First-principles data

- ordered Ge0.75Si0.25 (space group R3m): SevenNet-l3i5 (machine-learned potential) volume 23 Å³ per atom
- In4Ga2As3Sb3 (space group C2), +2.4% uniaxial strain along [001]: DFT-r2SCAN longest Ga–neighbour distance in the first coordination sphere 2.676 Å, strain averaged over the two transverse directions -0.716 %
- ordered GeS0.5Se0.5, free-standing 2D crystal: DFT-r2SCAN (remark: doubtful: it relaxed to a cell whose proportions differ from the given one's by over 8%; without LO-TO splitting) maximum zone-center phonon frequency (no LO-TO splitting) 325 cm-1
- Tl2SnCl6 (space group Fm-3m): DFT-PBE average electron effective mass 0.55 m₀
- PbTiCSn (space group Pmm2), at 3 GPa: PBE+D3(BJ) (remark: doubtful) average vF 4.106 10⁵ m/s
- CoRhRu2 (space group Pmm2), +3% biaxial strain in the (001) plane: PET-OMat-S (machine-learned potential) volume 14 Å³ per atom
- Zr2LaKO6 (space group Pmma), +1.5% biaxial strain in the (001) plane: DFT-PBE (remark: doubtful) average electron effective mass 0.73 m₀
- Cr6Ca4O13 (space group I-43m): DFT-r2SCAN largest local magnetic moment (spin contribution) 2.910 μ_B
- ordered Hf0.5Zr0.5Mo2N3 (space group P312), +1% biaxial strain in the (0001) plane: DFT-PBE DOS within ~0.4 eV of EF 0.328 states/eV per atom
- SnTiSr2O6 (space group I4/m): DFT-r2SCAN calculated lowest direct bandgap 3.332 eV
- PtZrS4 (space group C2/m), +0.8% uniaxial strain along [001]: PET-OMAD-S+D3(BJ) (machine-learned potential) min. optical phonon freq. at Γ (imag. as negative) -97.41 cm-1
- Al2FeLaO6 (space group R32), on the lattice of LaLuAl2O6: DFT-PBE net magnetization 0.5 μ_B/atom
- InGaSb2 (space group P3m1): DFT-PBE min. optical phonon freq. at Γ (imag. as negative) 32.86 cm-1
- MgGeN2 (space group R-3m), +1.6% uniaxial strain along [0001], other dimensions held: HSEsol calculated lowest direct bandgap 3.750 eV [expt.: MgGeN2 (Pna21): band gap 4.28 eV (film, optical transmittance)]
- In7P6As (space group Imm2): PET-OMat-S (machine-learned potential) K0 56 GPa
- ordered Mg0.75Zn0.25O (space group Pm-3m): r²SCAN+rVV10 K0 176 GPa
- FeAlBi2O6 (space group R3): mBJ (remark: not the ground state; doubtful) reciprocal of the direction-averaged inverse hole effective mass 2.283 m₀
- ordered W0.5Mo0.5N (space group Imm2), +3.6% biaxial strain in the (001) plane: DFT-PBE DOS within ~0.2 eV of EF 0.595 states/eV per atom, average vF 5.315 10⁵ m/s, elastic strain energy 57.11 meV atom⁻¹, direction-averaged in-plane stress σip (positive for tension) 23.66 GPa
- RuNi (space group Cmmm): DFT (LDA) volume 12 Å³ per atom
- SbAlO3 (space group P4mm), at 0.5 GPa: rev-vdW-DF2 volume 11 Å³ per atom
- ordered W0.75Mo0.25S2 (space group Imm2), +3% shear strain between [001] and [010]: vdW-DF-cx calculated lowest direct bandgap 1.587 eV [expt.: W0.75Mo0.25S2 (alloy, P63/mmc): optical gap 1.9 eV (1 layer, reflectance contrast at room temperature)]
- BeHgCdTe3 (space group P3m1), -1.5% uniaxial strain along [1-100]: DFT-PBE average electron effective mass 0.05 m₀
- Co3NiSi8 (space group R-3m), at 20 GPa: DFT-PBE volume 12 Å³ per atom
- Al2S3 (space group R-3c): DFT-PBEsol volume 17 Å³ per atom
- D03-ordered AlFe3: SevenNet-0 (machine-learned potential) volume 12 Å³ per atom
- BiFeO3 (space group R3c): DFT-PBEsol (remark: not the ground state) DOS within ~0.2 eV of EF 0.604 states/eV per atom, spin polarisation near the Fermi level -64.02 %, largest local magnetic moment (spin contribution) 2.795 μ_B [expt.: ordered moment 4.11 μB (rhombohedrally distorted perovskite, single crystal, for Fe)]
- NaO4I (space group F-43m): DFT-PBE density ρ 2.486 g/cm3, ⟨dNN⟩ 2.099 Å, length of lattice vector a 8.298 Å, average distance from the Na site to its 12 nearest neighbors 3.434 Å [expt.: NaO4I (tetragonal, I41/a): density 4174 kg/m³ (298 K)]
- ordered Sn0.2Si0.8C (space group P3m1), -3.6% biaxial strain in the (0001) plane: DFT-HSE06 calculated E_gap 1.0 eV
- ordered Sr0.5Ca0.5TiO3 (space group P4mm), on the lattice of SrPbTi2O6: DFT-r2SCAN (remark: doubtful) average electron effective mass 0.66 m₀
- Sc3GaAlN5 (space group R3m): HSE03 calculated lowest direct bandgap 2.559 eV
- ordered Mg0.375Zn0.625O (space group P3m1), P3m1 order with 25% unlike pairs: PBE+D3(BJ) (remark: doubtful: it includes the strain energy of another functional's geometry) E_f -1.9 eV per atom
- ordered Sn0.125Ge0.125Si0.75 (space group P-42m): GW (G0W0 from PBE) calculated lowest direct bandgap 0.551 eV